CdRb$_{10}$Br$_{12}$F$_{48}$ (#89) by hybrid DFT (HSE06) => theoretical least direct gap 4.73 eV
TlIF$_6$ (#148) by r2SCAN+rVV10 => theoretical least direct gap 4.11 eV
matlockite (lead fluorochloride) by hybrid DFT (HSE06) => theoretical least direct gap 4.57 eV, density 7.00 g/cm³, energy above competing phases -30 meV/atom; vs experiment: band gap = 5.2 eV (single crystal, reflection spectroscopy), density = 7.11 g/cm³ (single crystal)
CuSi$_2$I$_3$ (#164) by HSE06+D3 => theoretical least direct gap 1.36 eV, density 4.89 g/cm³, energy above competing phases 83 meV/atom
calcium hafnate (#46) by hybrid DFT (HSE06) => theoretical least direct gap 5.83 eV, density 6.82 g/cm³, energy above competing phases 63 meV/atom
zirconium titanium selenide ZrTiSe$_4$ (#13) by hybrid DFT (HSE06) => theoretical least direct gap 0.71 eV
sodium barium phosphide NaBaP (#189) by r2SCANh => theoretical least direct gap 1.71 eV, density 3.72 g/cm³
CsTeO3 (Fm-3m) by hybrid DFT (HSE06) => theoretical least direct gap 1.72 eV
Rb4ThO4 (C2/m) by hybrid DFT (HSE06) => theoretical least direct gap 2.54 eV
mercury(II) bromide (#36) by hybrid DFT (HSE06) => theoretical least direct gap 3.24 eV; vs experiment: band gap = 3.5 eV (end member of Hg(BrxI1-x)2)
xenotime yttrium orthophosphate by hybrid DFT (HSE06) => theoretical least direct gap 8.06 eV, density 4.25 g/cm³, energy above competing phases -173 meV/atom; vs experiment: band gap = 8.1 eV, density = 4.25 g/cm³ (xenotime)
beryllium carbonate (#9) by hybrid DFT (HSE06) => theoretical least direct gap 7.59 eV
calcium bromide chloride (#129) by hybrid DFT (HSE06) => theoretical least direct gap 5.54 eV
HgZnAsO4 (P-1) by hybrid DFT (HSE06) => theoretical least direct gap 3.39 eV
mercury tantalum fluoride Hg$_3$Ta$_2$F$_{12}$ (#12) by hybrid DFT (HSE06) => theoretical least direct gap 3.94 eV, theoretical band gap with spin-orbit coupling 3.90 eV, density 4.61 g/cm³, energy above competing phases 9 meV/atom
W$_7$Hg$_3$As$_2$S$_{12}$ (#174) by hybrid DFT (HSE06) => theoretical least direct gap 1.65 eV, density 5.96 g/cm³, energy above competing phases 25 meV/atom